Simulation summary

When LaCuSTe (R-3m) is calculated with hybrid DFT (HSE06), the calculated minimum direct energy gap is 1.672 eV.
We ran r²SCAN-L on Au3InSn3 (R-3, no. 148) and found that its calculated band gap is 0.00 eV.
We ran DFT (r2SCAN) on CaMg5Ga2 (Immm, no. 71) and found that its density of states within about 0.2 eV of the Fermi energy is 0.342 states/eV per atom.
When AlGaP2Te4Se4 (P1, no. 1) (uniaxially strained by +0.5% along [100]) is calculated with hybrid DFT (HSE06), the cell parameter a is 6.585 Å, the unit-cell parameter b is 6.581 Å, the c-axis lattice parameter is 8.629 Å, the crystallographic density D_x is 4.406 g/cm³, the mean distance to the closest neighbouring atom is 2.337 Å and the shortest Se–neighbor distance in the first coordination shell is 2.215 Å.
We ran PBE0 on Ba3Mg2Cu2As4 (P-3m1, no. 164) and found that its cell volume per atom is 25.9 Å3/atom.
When AuPd4 (Immm, no. 71) is calculated with EAM (force field), the Θ_D (elastic) is 238.7 K.
In the lab, Pt (Fm-3m) shows a bulk modulus of 280.1 GPa (single crystal, adiabatic). When platinum is calculated with DFT (r2SCAN), the incompressibility is 274 GPa.
We ran PET-OMat-S (machine-learned potential) on In3TiSn2N2 (P3m1, no. 156) (remark: without LO-TO splitting) and found that its highest phonon wavenumber at q = 0 (without LO–TO splitting) is 514 cm-1.
When NaLuTe2 (P63/mmc) is calculated with DFT-PBEsol (remark: without LO-TO splitting), the highest phonon wavenumber at q = 0 (without LO–TO splitting) is 180 cm-1.
When Ti3VC2N2 (R-3m, no. 166) is calculated with DFT (r2SCAN), the crystallographic density D_x is 5.374 g/cm³, the mean distance to the closest neighbouring atom is 2.107 Å, the cell parameter a is 2.998 Å, the c-axis lattice parameter is 29.37 Å and the average V-site bond length (6 nearest neighbors) is 2.097 Å.
When tetragonal pentamolybdenum trisilicide is calculated with DFT-PBEsol, the density of states within about 0.4 eV of the Fermi energy is 0.652 states/eV per atom.
When CeMnCuGe2 (I-4m2) is calculated with MACE-MPA-0 (machine-learned potential), the cell volume per atom is 18.1 Å3/atom.